Computed values

Task: estimate the DFT-r2SCAN result for a neutral interstitial O atom in NaRaIrH6 (space group F-43m) (36-atom simulation cell, with respect to the elemental phases) (remark: doubtful).
Answer: formation energy 2.42 eV

Q: What does DFT-r2SCAN give for Sn on the In site (site 3 of 4) in In2AlP3 (space group P3m1) (substituted fraction x = 1/16) (remark: doubtful: the k-mesh, or the interpolation on it, may be too coarse)?
A: The lattice constant a is 4.074 Å, the lattice constant c is 20.00 Å, the mean distance from the doped site to its 4 nearest neighbours is 2.535 Å and the change in volume per atom is 0.097 %.

Q: What does DFT-PBEsol give for LaY3Sb3Bi (space group Immm)?
A: The energy of mixing from La4Sb3Bi and Y4Sb3Bi in the I4/mmm structure is 20.24 meV/atom.

Q: What does DFT-PBEsol give for In on the Zn site (next to 4 Se) in HgZn3Se2Te2 (space group P3m1) (substituted fraction x = 1/12)?
A: The substitution energy is 0.86 eV.

Task: estimate the GFN1-xTB (tight binding) result for zinc-blende GeC.
Answer: shear modulus (Hill average) 108.5 GPa, Young's modulus (Hill average) 265.1 GPa, energy of mixing from C and Ge in the Fd-3m structure 1050 meV/atom, Poisson's ratio (Hill average) 0.222, longitudinal speed of sound in a polycrystal 7.323 km/s and transverse speed of sound in a polycrystal 4.379 km/s

Task: estimate the DFT-PBEsol result for Cs2TlCl5 (space group I4mm).
Answer: elastic constant C13 8.43 GPa, elastic constant C33 14.28 GPa, elastic constant C44 1.65 GPa, Poisson's ratio (Hill average) 0.384, longitudinal speed of sound in a polycrystal 1.898 km/s and transverse speed of sound in a polycrystal 0.823 km/s

Q: What does DFT-PBEsol give for the (010) surface plane of MnFe2Co8Ni (space group Cmm2) (d_slab = 5.2 Å)?
A: The density of states within about 0.2 eV of the Fermi level is 1.329 states/eV per atom, the spin polarisation near the Fermi level is -61.22 % and the largest spin moment on one atom is 2.955 μB.

Q: What does DFT-r2SCAN give for a neutral Hf vacancy in HfPt2Si2 (space group I4/mmm) (25-atom cell)?
A: The density of states within about 0.4 eV of the Fermi level is 0.501 states/eV per atom.

Task: estimate the HSE06+D3(BJ) result for neutral interstitial Ta in TaW3S4Se4 (space group Imm2) (24-atom simulation cell, with respect to the elemental phases) (remark: doubtful: it includes the strain energy of another functional's geometry).
Answer: formation energy 0.62 eV

Q: What does vdW-DF3-opt1 give for Ti3TaIn2C2 (space group P3m1)?
A: The density of states within about 0.2 eV of the Fermi level is 0.382 states/eV per atom.

Q: What does DFT-r2SCAN give for Au on the Pd site (12-fold site) in Pd5AgSi (space group P4/mmm) (substituted fraction x = 1/20)?
A: The lattice constant a is 3.960 Å, the lattice constant c is 6.913 Å, the mean distance from the doped site to its 12 nearest neighbours is 2.846 Å and the change in volume per atom is 0.631 %.

Task: estimate the r2SCAN+rVV10 result for Cl substituting for Te in W2Se3Te (space group Pmm2) (1 in 4).
Answer: calculated widest gap near the Fermi level 0.788 eV and calculated gap between filled and empty levels 0.000 eV

Task: estimate the rVV10 result for a neutral Zr vacancy in HfZrS3Te (space group P-3m1) (36-atom cell, from the pure elements) (remark: doubtful).
Answer: formation energy 4.17 eV

Q: What does DFT-r2SCAN give for MgCd2Se3 (space group C2)?
A: The volume is 24.8 Å³/atom.

Q: What does PET-OMat-S (machine-learned potential) give for Se on the Cl site in Cs2AgInCl6 (space group I4/mmm) (substituted fraction x = 1/18)?
A: The substitution energy is 2.74 eV.

Q: What does DFT-r2SCAN give for Cu3Ni3Sn2 (space group Pm)?
A: The formation energy is -0.05 eV/atom.

Q: What does SOGGA give for the (100) surface of scheelite-type CsTcO4 (space group I41/a) (9.0 Å film)?
A: The electron affinity is 3.83 eV.

Q: What does DFT-r2SCAN give for Cd2SeS (space group Pmc21)?
A: The calculated band gap is 1.30 eV.

Task: estimate the r2SCAN+SOC result for a neutral missing Al atom (site 2 of 2) in Ag2Al (space group P-62m) (supercell of 27 atoms) (remark: doubtful).
Answer: density of states within about 0.4 eV of the Fermi level 0.208 states/eV per atom

Task: estimate the rev-vdW-DF2 result for a (110) film of Hf3RhCu2 (about 9 Å thick ({110} on the underlying cubic axes)).
Answer: work function 4.14 eV

Task: estimate the DFT-r2SCAN result for NbV3Rh4In2 (space group Amm2).
Answer: density 9.606 g/cm³, mean distance to the nearest neighbour 2.633 Å, lattice constant a 4.255 Å, lattice constant b 4.255 Å, lattice constant c 16.94 Å and mean distance from V to its 8 nearest neighbours 2.619 Å

Q: What does DFT-HSE06 give for the (101) surface plane of RuNi2Al3 (space group P4/mmm) (d_slab = 5.6 Å)?
A: The calculated band gap is 0.00 eV.

Task: estimate the DFT-r2SCAN result for a neutral Fe-on-Li antisite in LiAc2FeO6 (space group Fm-3m) (supercell of 40 atoms) (remark: not the ground state).
Answer: mean outward shift of the defect site's first shell of neighbours -0.161 Å and largest shift of a host atom 0.161 Å

Q: What does r2SCAN0 give for Si on the C site in LiCO2 (space group P21/c) (x_Si = 6.25%)?
A: The calculated widest gap near the Fermi level is 6.220 eV and the calculated gap between filled and empty levels is 6.220 eV.

Q: What does DFT-HSE06 give for Mn on the Cu site in stannite-type Cu2HgSnSe4 (substituted fraction x = 1/8) (remark: doubtful: the moment doesn't fit the electron count, so bands are partly filled on this k-mesh)?
A: The calculated gap between filled and empty levels is 0.000 eV, the net spin moment of the cell is 4.75 μB and the largest spin moment on one atom is 4.457 μB.

Task: estimate the DFT-HSE06 result for Zn on the Hg site (site 2 of 2) in Hg2SiTe4 (space group I-4) (substituted fraction x = 1/10).
Answer: calculated widest gap near the Fermi level 1.355 eV and calculated gap between filled and empty levels 1.355 eV

Task: estimate the SOGGA result for a neutral Zr interstitial in K2ZrTaO6 (space group Fm-3m) (40-atom cell, from the pure elements) (remark: doubtful: it includes the strain energy of another functional's geometry).
Answer: formation energy -7.76 eV

Task: estimate the DFT-HSE06 result for Ca4Ir4SO13 (space group C2) (widely separated impurity pair) (remark: doubtful: it includes the strain energy of another functional's geometry).
Answer: interaction energy of the pair (negative for attraction) 0.091 eV

Task: estimate the HSE12s result for the (010) surface plane of Al5P4Sb (space group Cm) (d_slab = 4.0 Å).
Answer: electron affinity 3.57 eV

Q: What does DFT-PBEsol give for cubic NaO3Cl?
A: The volume is 14.2 Å³/atom.
Experiment gives it a volume of 14.18 Å³/atom (diffraction).

Task: estimate the DFT-HSE06 result for Y7Ni2Te2 (space group Imm2).
Answer: calculated band gap 0.00 eV

Task: estimate the DFT-r2SCAN result for Mg on the Mn site in CrMnAs (space group P4/nmm) (substituted fraction x = 1/8).
Answer: density of states within about 0.4 eV of the Fermi level 0.610 states/eV per atom, spin polarisation near the Fermi level 0.09 %, net spin moment of the cell 4.905 μB and largest spin moment on one atom 3.574 μB